compound, space group, theory, remark, result, experimental value
HfTiPd2Cu2In2, "P-4m2, tetragonal", DFT (r2SCAN), -, bulk elastic modulus 147 GPa, -
BaUS3 (barium uranium sulfide), "Imma, orthorhombic", r2SCAN+rVV10, -, net spin moment 0.40 μB per atom, -
LiLa2Pt4Si3 (lithium lanthanum platinum silicide), "P-4m2, tetragonal", DFT (r2SCAN), -, "ωp 3.88 eV; square root of the mean-square Fermi velocity 4.84 ×10⁵ m/s; ρ0λ product 17.0 ×10⁻¹⁶ Ω m²; ħω_p,min 2.38 eV; largest principal value of ωp 4.44 eV; product of resistivity and electron mean free path along the most favourable axis 13.1 ×10⁻¹⁶ Ω m²", -
Ti-Au-In compound TiAuIn, "P63/mmc, hexagonal", DFT (r2SCAN), -, N_3d(EF) of Ti in states/(eV·Ti atom) 0.94; N_5d(EF) of Au in states/(eV·Au atom) 0.11; N_5s(EF) of In in states/(eV·In atom) 0.022; N_5p(EF) of In in states/(eV·In atom) 0.15, -
ordered Y4Sn2.5Ge0.5, "I-4, tetragonal", DFT (r2SCAN), "metallic, and in good metals electrons carry most of the heat", K/G 1.66; compressional wave velocity 4.47 km/s; shear sound velocity 2.58 km/s; average acoustic velocity 2.87 km/s; TD 281 K; minimum lattice thermal conductivity 0.58 W/m·K, -
Ag-In compound Ag5In, "C2/m, monoclinic", DFT (r2SCAN), -, 44 component of the elastic stiffness tensor in Voigt notation 22.3 GPa; 55 component of the elastic stiffness tensor in Voigt notation 21.2 GPa; 66 component of the elastic stiffness tensor in Voigt notation 32.7 GPa; 15 component of the elastic stiffness tensor in Voigt notation 14.1 GPa; 25 component of the elastic stiffness tensor in Voigt notation -14.7 GPa; 35 component of the elastic stiffness tensor in Voigt notation 1.3 GPa, -
Pd-Zr-In compound Pd2ZrIn, "P63/mmc, hexagonal", DFT (r2SCAN), -, enthalpy of formation -0.70 eV per atom, -
K3V(O2)4, "I-42m, tetragonal", hybrid DFT (HSE06), -, computed band-gap energy 3.06 eV, -
VMo2Ge (vanadium molybdenum germanide), "P42/mmc, tetragonal", DFT (r2SCAN), -, N_3d(EF) of V in states/(eV·V atom) 0.82; N_4d(EF) of Mo in states/(eV·Mo atom) 0.48; N_4s(EF) of Ge in states/(eV·Ge atom) 0.010; N_4p(EF) of Ge in states/(eV·Ge atom) 0.089, -
Sc-Rh-Ga compound ScRh5Ga4, "P4/mmm, tetragonal", DFT (r2SCAN), -, enthalpy of formation -0.80 eV per atom, -
Pd-Au-Zn compound Pd3Au4Zn4, "Immm, orthorhombic", DFT (r2SCAN), -, ρλ figure of merit along the worst transport axis 13.7 ×10⁻¹⁶ Ω m², -
Sr2Zn5Ge3 (strontium zinc germanide), "P4mm, tetragonal", DFT (r2SCAN), "metallic, and in good metals electrons carry most of the heat", K/G 1.56; compressional wave velocity 4.47 km/s; shear sound velocity 2.63 km/s; average acoustic velocity 2.91 km/s; TD 320 K; minimum lattice thermal conductivity 0.74 W/m·K, -
PdP2O6, "C2/c, monoclinic", DFT (r2SCAN), -, average volume per atom 13.6 Å3/atom, PdP2O6 (Pmna): volume = 13.41 Å³/atom (diffraction)
Ti-Cu-Zn compound TiCuZn6, "P4/mmm, tetragonal", DFT (r2SCAN), -, average volume per atom 13.9 Å3/atom, -
Y-Au-Zn compound Y2Au3Zn6, "P-62m, hexagonal", DFT (r2SCAN), -, real part of the dielectric constant at a wavelength of 633 nm -19; dielectric loss factor ε″ at 633 nm wavelength 18, -
RbCrP2Se5S2, "C2, monoclinic", r2SCAN+rVV10, -, ΔE_hull 1 meV/atom; cohesion energy 3.43 eV per atom; mass density 3.76 g/cc, -
CrAu6In, P4/mmm, DFT (r2SCAN), -, enthalpy of formation -0.09 eV per atom, -
Sc-Fe-Ag compound Sc6FeAg2, "Amm2, orthorhombic", DFT (r2SCAN), elastically unstable, mass density 4.71 g/cc, -
Sr2CuO2I, "R-3m, rhombohedral", DFT (r2SCAN), -, ΔE_hull 14 meV/atom; cohesion energy 4.55 eV per atom; mass density 4.60 g/cc; ΔEf with SOC -2.142 eV per atom, -
Rb2KNpO5 (rubidium potassium neptunium oxide), "Immm, orthorhombic", hybrid DFT (HSE06), -, computed Eg (direct) 3.13 eV; computed band gap with SOC 2.60 eV; computed Eg^dir (with SOC) 2.73 eV, -
Li2MnRuO6 (lithium manganese ruthenium oxide), "C2, monoclinic", r2SCAN+U, -, unsigned quadrupole coupling constant (QCC) of Ru 124 MHz; highest-frequency Ru NQR line 37.3 MHz, -
Y-Zn-Al compound Y6ZnAl, "I4/mmm, tetragonal", DFT (r2SCAN), -, ρλ figure of merit along the worst transport axis 87.8 ×10⁻¹⁶ Ω m², -
Ca-La-Bi compound Ca2La3Bi3, "P63/mcm, hexagonal", r2SCAN+rVV10, -, interstitial electron count per f.u. 0.26, -
Sc-Zr-In compound Sc4ZrIn5, "P4/mmm, tetragonal", DFT (r2SCAN), -, max. atomic-sphere spin moment ms 0.41 μB, -